DFT results

Q: What does RS-DDH give for zinc peroxide in Pa3̄, No. 205 (remark: doubtful: the k-points may have missed a band edge, or a crossing of bands)?
A: The calculated electronic band gap is 5.16 eV.
In experiments on ZnO2 (Pa-3), the band gap is 4.6 eV (nanostructure, optical absorption).

Q: What does mBEEF give for Sr₄Al₂Ge₂BiAs in Pm, No. 6?
A: The density of electronic states g(E) within roughly 0.2 eV on either side of the Fermi level is 0.228 states/eV per atom.

Task: estimate the r2SCAN result for Li₂InGaSe₂Te₂ in P1, No. 1.
Answer: average electron effective mass 0.18 m₀

Q: What does PBEsol give for In₂GaAlSb₂As₂ in Cm, No. 8 (+0.8% uniaxial strain along [001])?
A: The elastic strain energy is 0.396 meV/atom and the applied uniaxial stress (σ > 0 for tension) is 0.580 GPa.

Task: estimate the PBEsol+SOC result for NpAu2Ge2 in I4/mmm (+0.75% uniaxial strain along [100]) (remark: not the ground state).
Answer: density of electronic states g(E) within roughly 0.2 eV on either side of the Fermi level 1.538 states/eV per atom, highest spin magnetic moment among all atomic sites 3.505 μB and maximum absolute site-resolved orbital moment m_orb 3.844 μB

Task: estimate the PET-OMat-S (machine-learned potential) result for TaAu₃ in Pm3̄m, No. 221.
Answer: formation enthalpy 0.25 eV/atom

Task: estimate the r2SCAN result for Ru₃Ni in Pmm2, No. 25.
Answer: cell parameter a 2.694 Å, lattice constant b 4.181 Å, cell length c 4.577 Å, ρ 11.66 g/cm3, mean NN distance 2.580 Å and minimum distance from Ni to its nearest neighbors 2.564 Å

Task: estimate the r2SCAN result for Ge5Si10C in P3m1 (+1% biaxial strain in the (0001) plane).
Answer: volume per atom 20.1 Å³ per atom

Task: estimate the LDA result for Co₂NiIrAl₄ in Pmm2, No. 25 (remark: doubtful: it includes the strain energy of another functional's geometry).
Answer: formation enthalpy -0.74 eV/atom

Q: What does LAK give for NaIn₂Cl₃ in Immm, No. 71?
A: The m_h* (harmonic average over directions) is 0.699 m₀.

Task: estimate the r²SCAN+D3(BJ) result for C14H10N4Se4 in P-1.
Answer: density of electronic states g(E) within roughly 0.4 eV on either side of the Fermi level 0.125 states/eV per atom

Task: estimate the rev-vdW-DF2 result for orthorhombic bismuth sulfide.
Answer: volume per atom 25.0 Å³ per atom
In experiments on it, the volume is 25.35 Å³/atom (diffraction).

Task: estimate the HSEsol result for Fe₃GeO₄ in I4̄2m, No. 121 (remark: not the ground state).
Answer: highest spin magnetic moment among all atomic sites 3.754 μB

Q: What does r²SCAN+D3(BJ) give for Hf₂Sn₃Te₁₀ in P3̄m1, No. 164 (-1% biaxial strain in the (0001) plane)?
A: The volume per atom is 31.7 Å³ per atom.

Task: estimate the MS1 result for IrCoAl₂ in P4/mmm, No. 123 (+2% biaxial strain in the (001) plane).
Answer: net magnetic moment μ 0.10 μB per atom

Q: What does PBEsol give for Pd₃Ag₂Sn in Cmmm, No. 65?
A: The B_0 is 152 GPa.

Q: What does MACE-MPA-0 (machine-learned potential) give for Nb₅Co₂ in I4/mmm, No. 139?
A: The formation enthalpy is -0.04 eV/atom.

Task: estimate the r2SCAN result for NbFe₂Ni₅ in I4/mmm, No. 139 (on the lattice of CrFe2Ni5) (remark: doubtful: it relaxed to a cell whose proportions differ from the given one's by over 8%).
Answer: net magnetic moment μ 0.82 μB per atom

Task: estimate the PBEsol result for Fe₃Ir₂Ni₅ in P3m1, No. 156.
Answer: net magnetic moment μ 0.92 μB per atom

Task: estimate the LAK result for Ge₂ZrSnO₆ in P4/mmm, No. 123.
Answer: m_h* (harmonic average over directions) 1.645 m₀

Task: estimate the PBEsol+DMFT result for IrCo₂CuAl₄ in R3̄m, No. 166.
Answer: largest lasting magnetic moment of any d shell in the paramagnetic regime 0.290 μB, maximum equal-time d-shell moment 1.344 μB and ratio of the quasiparticle effective mass to the band mass 1.395

Task: estimate the MACE-MPA-0 (machine-learned potential) result for Gd₃Pb₇ in Cmmm, No. 65 (on the lattice of Gd3Sn7).
Answer: B_0 74 GPa

Q: What does PBEsol give for ZrNbCAs in P3̄m1, No. 164 (+2.4% biaxial strain in the (10-10) plane, other dimensions held)?
A: The density of electronic states g(E) within roughly 0.4 eV on either side of the Fermi level is 0.402 states/eV per atom, the elastic strain energy is 22.16 meV/atom and the average in-plane stress (tensile positive) is 9.570 GPa.

Q: What does PBEsol give for Fe₂Mo in P6₃/mmc, No. 194 (+1.5% biaxial strain in the (11-20) plane) (remark: doubtful)?
A: The calculated electronic band gap is 0.00 eV.